GGA-PBE predicts that Ag5CuSn2 in Pmm2 (-3% biaxial strain in the (100) plane) has an average DOS within approximately ±0.2 eV of the Fermi level of 0.275 states/eV per atom and a ⟨σ∥⟩ (tension positive) of -3.602 GPa.
PET-OMAD-S (machine-learned potential) gives CsGaSeTe in Fmmm a bulk modulus B0 of 20 GPa.
rev-vdW-DF2 gives h-boron nitride (-0.75% biaxial strain in the (0001) plane) a wavenumber of the lowest-lying optical phonon at the Brillouin zone centre (negative if imaginary) of 34.10 cm⁻¹.
GGA-PBEsol gives Co2ZrSi2 in I4/mmm (+3% uniaxial strain along [001]) an average DOS within approximately ±0.2 eV of the Fermi level of 0.481 states/eV per atom, an E_strain of 9.829 meV per atom and a uniaxial stress (tension positive) of 8.134 GPa.
PW91 gives Al1 B1 Ga2 N4 in Pm, monoclinic a theoretical lowest direct band-gap energy E_dir of 2.975 eV.
PBE+D3(BJ) gives ordered In0.25Ga0.75Se in P3m1, trigonal a heat of formation of -0.5 eV/atom.
GGA-PBE predicts that FeSi-type ruthenium monosilicide (remark: without LO-TO splitting) has a highest Γ-point phonon frequency of 435 cm⁻¹.
GGA-PBEsol predicts that O5 Sn1 W1 in I4mm, tetragonal has a theoretical lowest direct band-gap energy E_dir of 2.014 eV.
GGA-PBEsol predicts that Pb6 Se7 Zn1 in R-3m, rhombohedral has an atomic volume of 27 Å³/atom.
GGA-PBE predicts that Mo1 N2 Ti1 in P3m1, trigonal (-3% biaxial strain in the (0001) plane) has a length of lattice vector a of 2.790 Å, a unit-cell parameter c of 11.28 Å, a theoretical density of 7.503 g/cc, a mean NN distance of 2.120 Å, a distance from titanium to the closest atom in its first coordination shell of 2.100 Å and a longest Ti–X distance (X = first-shell neighbor) of 2.161 Å.
GFN1-xTB (tight binding) gives ordered Ga0.8In0.2N in R-3m, rhombohedral (-0.5% biaxial strain in the (0001) plane) an E_strain of 0.378 meV per atom and a ⟨σ∥⟩ (tension positive) of -1.092 GPa.
PBE+U gives Ag2NiGaF7 in Imma a length of lattice vector a of 7.377 Å, a b of 10.40 Å and a unit-cell parameter c of 7.847 Å. When it is measured, a = 7.255, b = 10.28, c = 7.65 Å (powder, on the paper's own axes).
GGA-PBEsol gives HfTiO4 in C2/m (remark: doubtful) a directional harmonic mean hole mass ⟨1/mh*⟩⁻¹ of 1.899 mₑ.
r²SCAN predicts that C1 N3 Nb3 V1 in Pmm2, orthorhombic has an atomic volume of 10 Å³/atom.
r²SCAN gives Al2 As2 Ga1 Sb1 in P3m1, trigonal an atomic volume of 25 Å³/atom.
LDA gives LiBS2 in P3m1 (-1% uniaxial strain along [0001]) a strain averaged over the two transverse directions of 0.134 %.
GGA-PBEsol gives Ge1 N4 Si1 Zn2 in Pc, monoclinic (+2% uniaxial strain along [001]) an atomic volume of 11 Å³/atom.
r2SCAN+rVV10 gives ordered GeSe0.5Te0.5 in Pmn2_1, orthorhombic an atomic volume of 26 Å³/atom.
r²SCAN predicts that Al2 K1 Na1 Te4 in I422, tetragonal (+3% uniaxial strain along [001]) has an E_strain of 5.852 meV per atom and a uniaxial stress (tension positive) of 2.006 GPa.
PET-MAD-S 1.6 (machine-learned potential) gives α-quartz silicon(IV) oxide in P3_221, trigonal an E − E(C2/c) of -8.55 meV per atom.
SCAN gives Cr3Si-type Nb3Si a theoretical electronic band gap of 0.0 eV. Experimentally, it has a band gap of 0 eV (a metal, no gap).
GGA-PBEsol gives α-copper(I) gallium oxide a heat of formation of -1.4 eV/atom.
LDA gives Ni2SeS in P-6m2 an atomic volume of 13 Å³/atom.
PW91 gives Ba1 O6 Ru2 Sr1 in Imm2, orthorhombic (remark: doubtful: it includes the strain energy of another functional's geometry) a heat of formation of -1.9 eV/atom.
GGA-PBE predicts that Al1 N6 Sc5 in C2/m, monoclinic (+1.6% biaxial strain in the (001) plane, other dimensions held) has an E_strain of 7.920 meV per atom and a ⟨σ∥⟩ (tension positive) of 7.243 GPa.
LDA predicts that CdMn3S4 in P-3m1 (at 1.5 GPa) has a net spin moment of 0.6 μB/atom.
LDA gives Se6 Si1 W6 Zn1 in P-6, hexagonal (+0.75% uniaxial strain along [0001]) an average DOS within approximately ±0.4 eV of the Fermi level of 0.321 states/eV per atom.
SevenNet-0+D3(BJ) (machine-learned potential) gives calomel (mercury monochloride) (+1% biaxial strain in the (100) plane) an E_strain of 0.397 meV per atom and a ⟨σ∥⟩ (tension positive) of 0.236 GPa.
GFN1-xTB (tight binding) predicts that B4N3Sb in Pmm2 has an average DOS within approximately ±0.2 eV of the Fermi level of 0.135 states/eV per atom.
HSE predicts that Ag3 Cu1 O2 in R-3m, rhombohedral has a theoretical electronic band gap of 1.3 eV.
GGA-PBEsol gives Hf3 O8 Sn1 in P3m1, trigonal (-3% biaxial strain in the (10-10) plane) an atomic volume of 29 Å³/atom.
HSE06@PBE gives YLuSi2O7 in C2 (-1.6% biaxial strain in the (001) plane) a theoretical lowest direct band-gap energy E_dir of 6.671 eV.